{"compound": "BaSrAgBi", "space_group": "F4̄3m", "method": "r²SCAN+SOC", "remark": "doubtful: it includes the strain energy of another functional's geometry", "E_f [eV/atom]": -0.74}
{"compound": "MgGa₂Te₄", "space_group": "R3̄m", "method": "PET-MAD-S 1.6+D3(BJ) (machine-learned potential)", "E_f [eV/atom]": -0.58}
{"compound": "CsTl₃Cd₂Ti₂O₈", "space_group": "P4̄", "method": "PBEsol", "E_f [eV/atom]": -1.76}
{"compound": "La₂PdCu", "space_group": "Amm2", "method": "r²SCAN", "E_f [eV/atom]": -0.51}
{"compound": "Cs₂RbMnO₄", "space_group": "Imm2", "method": "HSE06", "E_f [eV/atom]": -1.54}
{"compound": "Zr3VS8", "space_group": "R-3m", "method": "PBEsol", "remark": "doubtful: it includes the strain energy of another functional's geometry", "E_f [eV/atom]": -1.34}
{"compound": "Cd₂Hg₂ZnS₅", "space_group": "Cm", "method": "PBEsol", "E_f [eV/atom]": -0.49}
{"compound": "Ti₃Ag₃S₈", "space_group": "R3̄m", "method": "LDA", "E_f [eV/atom]": -1.00}
{"compound": "BaSrRu₂Ir₂O₁₂", "space_group": "C2", "method": "BEEF-vdW", "remark": "doubtful: it includes the strain energy of another functional's geometry", "E_f [eV/atom]": -1.40}
{"compound": "Zn₂Sn₂P₃Sb", "space_group": "C2", "method": "PBEsol", "E_f [eV/atom]": -0.12}
{"compound": "GeSe", "space_group": "R3̄m", "system": "two-dimensional crystal, 1 ML", "method": "rVV10", "E_f [eV/atom]": -0.05}
{"compound": "BaPdSn", "space_group": "P2₁3", "method": "BEEF-vdW", "remark": "doubtful: it includes the strain energy of another functional's geometry", "E_f [eV/atom]": -0.71}
{"compound": "ordered Cd₀.₂₅Hg₀.₇₅As₂", "space_group": "C222", "method": "HSE06", "remark": "doubtful: it includes the strain energy of another functional's geometry", "E_f [eV/atom]": -0.04}
{"compound": "Sc4Ru3Ga", "space_group": "R-3m", "method": "r²SCAN", "E_f [eV/atom]": -0.67}
{"compound": "rutile WO2", "space_group": "P42/mnm", "method": "r²SCAN", "E_f [eV/atom]": -2.02, "expt.": "WO2 (P21/c): formation enthalpy -589.5 kJ/mol (298.15 K)"}
{"compound": "Sn₃PtS₈", "space_group": "R3̄m", "system": "two-dimensional crystal, 1 ML", "method": "LAK", "remark": "doubtful: it includes the strain energy of another functional's geometry", "E_f [eV/atom]": -0.48}
{"compound": "K₂SnF₆", "space_group": "P3̄m1", "method": "TPSS", "E_f [eV/atom]": -2.74}
{"compound": "Zr₄Ta₂Si₃C₂", "space_group": "C2", "method": "PBEsol", "E_f [eV/atom]": -0.41}
{"compound": "TiHf₂TaSe₈", "space_group": "P2/m", "method": "r²SCAN+D3(BJ)", "E_f [eV/atom]": -1.31}
{"compound": "WRh₃", "space_group": "P6₃/mmc", "method": "r²SCAN", "E_f [eV/atom]": -0.28}
{"compound": "MgPt₃", "space_group": "Cmmm", "method": "r²SCAN", "E_f [eV/atom]": -0.57, "expt.": "MgPt3 (Pm-3m): formation enthalpy -178 kJ/mol (powder, 298 K, solution calorimetry in tin)"}
{"compound": "NbSn2", "space_group": "I4/mcm", "method": "SCAN+rVV10", "remark": "doubtful: it includes the strain energy of another functional's geometry", "E_f [eV/atom]": -0.14}
{"compound": "Zr₄C₃O", "space_group": "Cmmm", "method": "HSE06", "E_f [eV/atom]": -1.51}
{"compound": "YCo₅", "space_group": "P6/mmm", "method": "LDA", "remark": "doubtful: it includes the strain energy of another functional's geometry", "E_f [eV/atom]": -0.10}